Calculated properties

When ordered CdS0.5Te0.5 (No. 8) (under biaxial strain of +1% in the (010) plane) is calculated with PET-OMAD-S+D3(BJ) (machine-learned potential), the volume per atom is 28.4 Å3/atom. When CN2NbTa2 (No. 8) (Cm atomic arrangement with 56% mixed pairs) is calculated with PET-OMat-S (machine-learned potential), the volume per atom is 11.8 Å3/atom. When Co6FePt7 (No. 123) (P = 5 GPa) is calculated with PBE, the volume per atom is 13.3 Å3/atom. When B2 AlPt (No. 221) (under biaxial strain of +1.5% in the (001) plane) is calculated with r2SCAN, the volume per atom is 14.4 Å3/atom. When ScAlO3 (Pnma) at ambient pressure is measured, the volume is 9.30 Å³/atom (283 K, diffraction). We ran r2SCAN on ScAlO3 (R-3c) (at 10 GPa) and found that its volume per atom is 9.0 Å3/atom. We ran PET-OMat-S (machine-learned potential) on B4CrW (No. 187) and found that its volume per atom is 8.6 Å3/atom. When SSeSn (No. 8) is calculated with PBE+D3(BJ), the volume per atom is 24.0 Å3/atom. We ran PBEsol on ordered In0.5Ga0.5P (No. 156) (under uniaxial strain of +1% in the [11-20] direction) and found that its volume per atom is 22.8 Å3/atom.